SnPt₃S₈ (P-3m1, no. 164) by r2SCAN+D3(BJ) (remark: without LO-TO splitting) → highest optical phonon frequency at Γ 372 1/cm
ZrIr₂Zn (P4/mmm, no. 123) by HSE06 (remark: without LO-TO splitting) → highest optical phonon frequency at Γ 222 1/cm
CaNi4O8 (R-3m), -1% uniaxial strain along [0001] by PBEsol (remark: without LO-TO splitting) → highest optical phonon frequency at Γ 607 1/cm
Mo₃WN₂ (Pmm2, no. 25), uniaxially strained by +2% along [001] by PET-OMat-S (machine-learned potential) (remark: without LO-TO splitting) → highest optical phonon frequency at Γ 556 1/cm
La₃In₂ (Immm, no. 71) by PBEsol (remark: without LO-TO splitting) → highest optical phonon frequency at Γ 156 1/cm
KMgBi (P4/nmm, no. 129), under 4 GPa pressure by r2SCAN (remark: without LO-TO splitting) → highest optical phonon frequency at Γ 278 1/cm
2H-WSe₂ by LDA (remark: without LO-TO splitting) → highest optical phonon frequency at Γ 310 1/cm [expt.: highest zone-centre phonon 310 cm⁻¹ (resonant Raman scattering)]
chalcopyrite AgInSe2 (I-42d), -3% uniaxial strain along [110] by HSE06 (remark: without LO-TO splitting) → highest optical phonon frequency at Γ 211 1/cm [expt.: unstrained AgInSe2 (I-42d): highest zone-centre phonon 219 cm⁻¹ (single crystal, polarised far-infrared reflectivity at room temperature)]
ZrPd2 (I4/mmm) by WC (remark: without LO-TO splitting) → highest optical phonon frequency at Γ 181 1/cm
CaLuRh2 (P4/mmm) by PBEsol (remark: without LO-TO splitting) → highest optical phonon frequency at Γ 237 1/cm
Sc₄PdNi₂Cu (R-3m, no. 166) by MACE-MPA-0 (machine-learned potential) (remark: without LO-TO splitting) → highest optical phonon frequency at Γ 206 1/cm
YNbSe4 (C2/c) by r2SCAN (remark: without LO-TO splitting) → highest optical phonon frequency at Γ 281 1/cm
Ge₇Si₃ (R3m, no. 160) by GFN1-xTB (tight binding) (remark: without LO-TO splitting) → highest optical phonon frequency at Γ 376 1/cm
V7Pt (Im-3m) by PBEsol (remark: without LO-TO splitting) → highest optical phonon frequency at Γ 310 1/cm
HfPdSi (Pnma) by r2SCAN (remark: without LO-TO splitting) → highest optical phonon frequency at Γ 365 1/cm
Ta₂MoSe₄Te₂ (P3m1, no. 156) by r2SCAN+rVV10 (remark: without LO-TO splitting) → highest optical phonon frequency at Γ 294 1/cm
ZnS (P3m1), +5.4% shear strain between [0001] and [1-100] by PBEsol (remark: without LO-TO splitting) → highest optical phonon frequency at Γ 337 1/cm [expt.: unstrained ZnS (F-43m): highest zone-centre phonon 276.9 cm⁻¹ (inelastic neutron scattering at room temperature)]
In₃AlAs₂Sb₂ (Fmm2, no. 42) by PBEsol (remark: without LO-TO splitting) → highest optical phonon frequency at Γ 315 1/cm
TiS (P-62m, no. 189) by SevenNet-0 (machine-learned potential) (remark: without LO-TO splitting) → highest optical phonon frequency at Γ 375 1/cm
Cs₂AuF (R-3m, no. 166) by HSE06 (remark: without LO-TO splitting) → highest optical phonon frequency at Γ 134 1/cm
HfZr2O (Cmmm), on the lattice of HfTi2O by MACE-MPA-0 (machine-learned potential) (remark: without LO-TO splitting) → highest optical phonon frequency at Γ 643 1/cm
RbIn2TlSe4 (P-6m2), -1% biaxial strain in the (10-10) plane by r2SCAN (remark: without LO-TO splitting) → highest optical phonon frequency at Γ 208 1/cm
Ga₃InAs₂Sb₂ (Pmm2, no. 25) by PBEsol (remark: without LO-TO splitting) → highest optical phonon frequency at Γ 240 1/cm
rocksalt TlBr (Fm-3m, no. 225) by HSE06 (remark: without LO-TO splitting) → highest optical phonon frequency at Γ 47 1/cm [expt.: TlBr (Pm-3m): zone-centre TO phonon 43 cm⁻¹ (table mostly at 300 K)]